Calculated properties

Q: What does r2SCAN give for NbRuB (niobium ruthenium boride) (Pmma)?
A: The atomic volume is 12.2 Å3/atom.

When BiAgP2S6 (P-1) is measured, the volume is 21.67 Å³/atom (293 K, diffraction).
Q: What does HSE06+D3 give for BiAgP2S6 (P-1)?
A: The atomic volume is 20.7 Å3/atom.

Q: What does PBE give for the Th-Ga compound Th3Ga4 (P-4m2)?
A: The atomic volume is 24.4 Å3/atom.

Q: What does PBEsol give for ZrWRu2P2 (zirconium tungsten ruthenium phosphide) (P21/m)?
A: The atomic volume is 14.1 Å3/atom.

Task: estimate the r2SCAN result for CsCl-type PdY.
Answer: atomic volume 21.4 Å3/atom

Q: What does r2SCAN give for cubic perovskite SrRbCl3?
A: The atomic volume is 36.0 Å3/atom.

Q: What does optB86b-vdW give for Sc2BI2 (R-3m)?
A: The atomic volume is 24.2 Å3/atom.

Task: estimate the r2SCAN result for ThCr2Si2-type BaRh2As2 (I4/mmm).
Answer: atomic volume 21.4 Å3/atom

Task: estimate the r2SCAN result for strontium trisulfide (P-421m).
Answer: atomic volume 22.6 Å3/atom

Q: What does r2SCAN+rVV10 give for the Pd-Au-Bi compound Pd6AuBi (P4/mmm)?
A: The atomic volume is 16.1 Å3/atom.

Q: What does r2SCAN give for the Er-Ru-Tl compound Er2Ru2Tl (Cmmm)?
A: The atomic volume is 22.4 Å3/atom.

In experiments on NaTa3N5 (Cmcm), the volume is 11.69 Å³/atom (diffraction).
Q: What does PBE give for NaTa3N5 (Cmcm)?
A: The atomic volume is 12.0 Å3/atom.

When Rb2ZrF6 (P-3m1) is measured, the volume is 17.60 Å³/atom (diffraction).
Q: What does r2SCAN give for rubidium hexafluorozirconate (Fm-3m)?
A: The atomic volume is 19.0 Å3/atom.

Q: What does PBE give for Ti2CsSe3S (R-3m)?
A: The atomic volume is 28.5 Å3/atom.

Q: What does r2SCAN give for W8Ti4B16H (Cm) (without spin polarization)?
A: The atomic volume is 9.3 Å3/atom.

Experiment gives As2O3 (P21/c) a volume of 15.74 Å³/atom (diffraction).
Q: What does r2SCAN give for arsenic trioxide (Pna21)?
A: The atomic volume is 16.9 Å3/atom.

Q: What does r2SCAN+rVV10 give for Cs2Pd4In3 (P-3m1)?
A: The atomic volume is 30.2 Å3/atom.

Q: What does r2SCAN give for Zr3AuO (zirconium gold oxide) (Cmcm)?
A: The atomic volume is 17.5 Å3/atom.

Q: What does HSE06+D3 give for zinc titanium nitride (P3m1)?
A: The atomic volume is 10.2 Å3/atom.

Q: What does r2SCAN give for L21 FeCo2Ge?
A: The atomic volume is 11.6 Å3/atom.

Task: estimate the r2SCAN+rVV10 result for ThNH (P42/mmc).
Answer: atomic volume 14.6 Å3/atom

Q: What does r2SCAN give for GaHf11N12 (gallium hafnium nitride) (P-6m2)?
A: The atomic volume is 12.0 Å3/atom.

When AgAlO2 (Pna21) is measured, the volume is 12.73 Å³/atom (diffraction).
Task: estimate the r2SCAN result for silver aluminate (Pna21).
Answer: atomic volume 12.7 Å3/atom

Experiment gives SrAl2O4 (P21) a volume of 13.71 Å³/atom (diffraction).
Q: What does r2SCAN give for strontium aluminate (Pnma)?
A: The atomic volume is 10.2 Å3/atom.